Simulation summary

We ran DFT (r2SCAN) on Pd3B2 (C2/m) and found that its ΔEf is -0.11 eV atom⁻¹.
When MoO6V3 (R3, rhombohedral) is calculated with r2SCAN+U, the incompressibility is 216 GPa.
We ran DFT (r2SCAN) on MgSn2Y3 (P-4m2, tetragonal) and found that its largest local moment is 0.32 μ_B, its saturation magnetic polarisation Js is 0.16 T, its absolute value of the spin polarization at EF is 18 % and its energy gain of the FM state over the most stable alternative spin configuration is 7 meV per magnetic atom.
We ran DFT (r2SCAN) on Gd2MgO4 (Cmce) and found that its ΔEf is -3.35 eV atom⁻¹.
When Cu3O3Pd (P4_122, tetragonal) is calculated with r2SCAN+U+rVV10, the incompressibility is 146 GPa.
When Co3Zn (Pm-3m, cubic) is calculated with DFT (r2SCAN), the largest local moment is 1.87 μ_B, the saturation magnetic polarisation Js is 1.34 T, the absolute value of the spin polarization at EF is 67 % and the energy gain of the FM state over the most stable alternative spin configuration is 107 meV per magnetic atom.
We ran DFT (r2SCAN) on P4ScY3 (C2/m, monoclinic) and found that its incompressibility is 92 GPa.
We ran DFT (r2SCAN) on GaO4YZn (P4/nbm, tetragonal) and found that its magnetization M is 0.00 μB per atom.
When TcRu3 (Pmm2) is calculated with DFT (r2SCAN), the magnetization M is 0.00 μB per atom.
When oP10-chromium tetraboride is calculated with DFT (r2SCAN), the incompressibility is 282 GPa. As measured, it has a bulk modulus of 230 GPa (powder, high-pressure X-ray diffraction).
We ran DFT (r2SCAN) on Mn2Sb2TaV (P-4m2, tetragonal) and found that its mean atomic volume is 18.6 Å^3/atom.
When Cu13Ni2S20Ta4W (P-42m, tetragonal) is calculated with r2SCAN+rVV10 (remark: the magnetic order is undecided), the largest local moment is 0.46 μ_B, the saturation magnetic polarisation Js is 0.01 T, the absolute value of the spin polarization at EF is 100 % and the energy gain of the FM state over the most stable alternative spin configuration is 0.0 meV per magnetic atom.
When scandium thiophosphate (ScPS4) (Pnna, orthorhombic) is calculated with r2SCAN+rVV10, the mean atomic volume is 24.0 Å^3/atom.
When CuCdSbSe3 (P213) is calculated with r2SCAN+rVV10, the incompressibility is 20 GPa.
When Ba2Se5Zn3 (Cmcm, orthorhombic) is calculated with DFT (r2SCAN), the magnetization M is 0.00 μB per atom.
We ran r2SCAN+rVV10 on As4HfNi4 (Pm, monoclinic) and found that its theoretical density is 8.99 g/cm3, its atomization energy per atom is 4.75 eV atom⁻¹ and its density of states at the Fermi energy is 0.471 per eV per atom.